Computed values

With r2SCAN, we obtain for ordered BaZr0.75Ti0.25O3 (space group P4/mmm) a bulk modulus B_0 of 166 GPa.
Calculations on Cd1 Cu2 Ge5 S12 (space group I-4) with r2SCAN yield a crystal density of 3.76 g/cm³, an E_compound − E_competing phases of 29 meV/atom and a cohesion energy of 3.59 eV atom⁻¹.
Calculations on In16 Pb1 S16 Se7 (space group C2) with HSE06 yield a crystal density of 4.10 g/cm³ and an E_compound − E_competing phases of 53 meV/atom.
As measured, K2O2 (Cmce) has a volume of 19.10 Å³/atom (diffraction). Calculations on dipotassium peroxide (space group Cmce) with r2SCAN yield a V/N of 18.8 Å3/atom.
With r2SCAN, we obtain for the (310) surface plane of cesium zinc bromide Cs3ZnBr5 (space group I4/mcm) a surface energy γ of 0.15 J m-2.
Calculations on BaThSc2IrGeN (space group P4/nmm) with r2SCAN yield a heat of formation of -1.19 eV atom⁻¹.
Calculations on Nd2CoO4 (space group I4/mmm) with HSE06 yield a crystal density of 7.06 g/cm³ and an E_compound − E_competing phases of 53 meV/atom.
Calculations on Br1 Cs1 Pb26 Se26 (space group R3m) with HSEsol yield a V/N of 28.8 Å3/atom.
Calculations on a (331)-oriented intermetallic MgFeRh2 surface (space group Fm-3m) with r2SCAN yield a surface energy γ of 2.11 J m-2.
With r2SCAN, we obtain for the tantalum vanadium carbide TaVC2 (space group R-3m) a bulk modulus B_0 of 291 GPa.
Calculations on a (100)-oriented C1 O1 Ti2 surface (space group I4_1/amd) with the study of adsorption in HSE06+D4 (starting from r²SCAN's structures) yield an energy change on hydrogen adsorption using the HSE06 hybrid functional with Grimme's D4 dispersion of -0.19 eV.
Calculations on intermetallic FePd8 (space group Immm) with r2SCAN yield a maximum magnetic moment on an individual atom of 3.53 Bohr magnetons, a volume magnetization μ_0M of 0.54 T, an abs((N_↑ − N_↓)/(N_↑ + N_↓)) at E_F of 72 % and a magnetic energy difference ΔE = E_other − E_FM (lowest-energy other order) of 65 meV per magnetic atom.
Calculations on the (10-10) surface plane of indium aluminum oxide InAlO3 (space group P6_3/mmc) with r2SCAN yield a surface energy γ of 1.17 J m-2.
As measured, W0.5Mo0.5Se2 (monolayer, P63/mmc) has an optical gap of 1.57 eV (monolayer, 300 K, photoluminescence). As measured, W0.5Mo0.5Se2 (alloy, P63/mmc) has a smallest direct gap of 1.6 eV (80 K, reflectance). Calculations on ordered W0.5Mo0.5Se2 (space group Cmc2_1) with HSE06 yield a calculated minimum direct band gap of 1.89 eV and a calculated SOC-corrected band gap of 1.64 eV.
Calculations on the (0001) surface plane of aluminum titanium niobium sulfide AlTi2Nb26S48 (space group P-31m) with r2SCAN yield a workfunction of 4.41 eV.
With r2SCAN, we obtain for orthorhombic perovskite barium cerium oxide (space group Pnma) a hole self-trapping energy of 0.04 eV and a depth of the in-gap state of the self-trapped hole of 0.59 eV.
Calculations on a (0001)-oriented C7 Sb2 Zr8 surface (space group P-3m1) with PBEsol yield a surface energy γ of 0.08 J m-2.
With HSE06, we obtain for O10 Si2 Sn1 Sr2 Zr1 (space group Pna2_1) a heat of formation of -2.90 eV atom⁻¹.
Experiment gives Ta2O5 (phase not stated) a formation enthalpy of -2090 kJ/mol, or -3.09 eV/atom (298 K). Calculations on λ-ditantalum pentoxide with r2SCAN yield a heat of formation of -3.07 eV atom⁻¹.
Calculations on the (331) surface plane of nickel aluminum silicide Ni2AlSi (space group Fm-3m) (ISPIN = 1) with r2SCAN yield a surface energy γ of 1.55 J m-2.
With r²SCAN+rVV10, we obtain for the rubidium zinc beryllium telluride Rb2ZnBe2Te4 (space group Ibam) a ⟨γ⟩_Wulff of 0.32 J m-2, a flatness of the Wulff construction of 1.02, an elongation of the equilibrium crystal habit of 1.11, a sphericity of the equilibrium crystal shape of 0.93 and a formation energy of a 5-nanometer particle of -0.681 eV atom⁻¹.
Calculations on a (113)-oriented intermetallic Pt7ZnGa4 surface (space group P4mm) with r2SCAN yield a surface energy γ of 1.10 J m-2.
With r²SCAN+rVV10, we obtain for the (0001) surface plane of copper tin iodide Cu3Sn4I (space group R-3m) a surface energy γ of 0.35 J m-2.
Calculations on Ac2 Ba1 Sb1 Te2 (space group P-3m1) with r²SCAN+rVV10 yield a calculated electronic band gap of 0.00 eV.
With r2SCAN, we obtain for the calcium gold arsenide Ca2AuAs (space group P2_1/m) a bulk modulus B_0 of 54 GPa.
Measurements on Hg2Ta2O7 (Fd-3m) find a band gap of 1.8 eV. Calculations on pyrochlore Hg2Ta2O7 with DD-RSH-CAM with spin-orbit coupling yield a calculated electronic band gap of 2.69 eV.
Calculations on the lithium gallium oxide Li3GaO3 (space group R-3) with r²SCAN+rVV10 yield a heat of formation of -2.07 eV atom⁻¹.
Calculations on Ba1 Hg1 Ni2 Pt6 Si8 (space group P1) with PBEsol yield a shear elastic modulus of 53 GPa and a Young's modulus of 141 GPa.
Calculations on intermetallic Ni2In2Ga (space group P-3m1) with r2SCAN yield a crystal density of 8.56 g/cm³, an E_compound − E_competing phases of 8 meV/atom, a cohesion energy of 3.67 eV atom⁻¹ and a density of states at the Fermi energy of 0.28 per eV per atom.
Calculations on intermetallic Ni6RuZn (space group I4_1/amd) with r2SCAN yield a shear elastic modulus of 99 GPa and a Young's modulus of 259 GPa.
In the lab, Hf3N4 (I-43d) shows a volume of 10.75 Å³/atom (diffraction). Calculations on trihafnium tetranitride (space group Pnma) with r2SCAN yield a V/N of 12.2 Å3/atom.
With r²SCAN+rVV10, we obtain for the lithium strontium gold oxide LiSr10Au3O15 (space group Cm) a crystal density of 6.33 g/cm³, an E_compound − E_competing phases of 48 meV/atom and a cohesion energy of 4.93 eV atom⁻¹.